AlGaTe3 [No. 12]; DFT (PBE); volume: 30 Å³ per atom
Bi2SbTe3 [No. 164]; DFT (PBEsol); volume: 31 Å³ per atom
TiCu [P-6m2]; MACE-MPA-0 (machine-learned potential); volume: 15 Å³ per atom [experimental value: TiCu (P4/mmm): volume 14.08 Å³/atom (diffraction)]
La2MoSbSe2 [No. 115], at 1 GPa; DFT (PBE); volume: 26 Å³ per atom
Ge4Si3 [No. 160], (0001) biaxial strain, ε = -3.6%; Tersoff (force field); volume: 20 Å³ per atom
CuMgO2 [No. 99]; rev-vdW-DF2; volume: 13 Å³ per atom
TiO2(B) [C2/m]; Buckingham (force field); volume: 12 Å³ per atom [experimental value: TiO2 (P42/mnm): volume 10.41 Å³/atom (diffraction)]
ordered CdW0.5Mo0.5O4 [No. 3], uniaxially strained by -2.4% along [001]; PBE+rVV10L; volume: 13 Å³ per atom